DFT results

At the SevenNet-l3i5 (machine-learned potential) level, InAl₄P₃As₂ (Imm2) shows a volume of 23 Å³/atom. At the r2SCAN meta-GGA level, Ga₂PAs (P3m1) (biaxial ε_∥ = +0.5%, (0001) plane) shows a strain normal to the (0001) plane of -0.169 %. According to PET-OMAD-S (machine-learned potential), Al5P3As2 (Imm2) has a formation energy of -0.5 eV/atom. At the WC level, Sr₂Au₃Sn (R3̄m) (remark: doubtful: it includes the strain energy of another functional's geometry) shows a formation energy of -0.7 eV/atom. At the DFT (PBEsol) level, CuGaGe (F4̄3m) (remark: without LO-TO splitting) shows a highest zone-center phonon frequency of 190 cm-1. At the TPSSh level, KH2N (P21/m) shows a computed smallest direct gap of 3.468 eV. At the DFT-LDA level, Ir2Cu2Pd (R-3m) shows a density of states within about 0.2 eV of the Fermi level of 0.723 states/eV per atom. As measured, unstrained Fe2CoSi (F-43m) has a saturation moment per atom of 1.22 μB (polycrystal, 5 K, SQUID magnetometry at 5 T). At the SCAN+rVV10 level, inverse Heusler Fe2CoSi (F-43m) (+1.5% biaxial strain in the (001) plane, other dimensions held) shows a net magnetic moment of 1.3 μB/atom.